| Formula | Space group | System | Theory | Remark | Volume [Å³ per atom] | experimental value |
|---|---|---|---|---|---|---|
| GdRbSeS | P2/m | - | SevenNet-l3i5+D3(BJ) (machine-learned potential) | - | 28.9 | - |
| ordered SiS1.5Se0.5 | P-1 | P-1 site ordering, fraction of unlike pairs = 0% | HSE06+D3 | - | 27.1 | - |
| zircon VScO4 | - | ε_biax = +2% in the (001) plane | PET-OMAD-S+D3(BJ) (machine-learned potential) | - | 11.7 | unstrained VScO4 (I41/amd): volume 11.72 Å³/atom (diffraction) |
| MnCs2F2I4 | I4/mmm | - | DFT (PBEsol) | - | 36.5 | - |
| Ge9Sn | I-4 | +1.6% biaxial strain in the (001) plane | optPBE-vdW | - | 25.8 | - |
| MgLu3Rh3Cu2 | Amm2 | -0.8% biaxial strain in the (001) plane | PET-OMat-S (machine-learned potential) | - | 18.0 | - |
| GaSc2YC | P4/mmm | - | DFT (PBEsol) | - | 19.0 | - |
| Ni2La3N6 | I4/mmm | - | HSEsol | not the ground state; doubtful | 13.6 | - |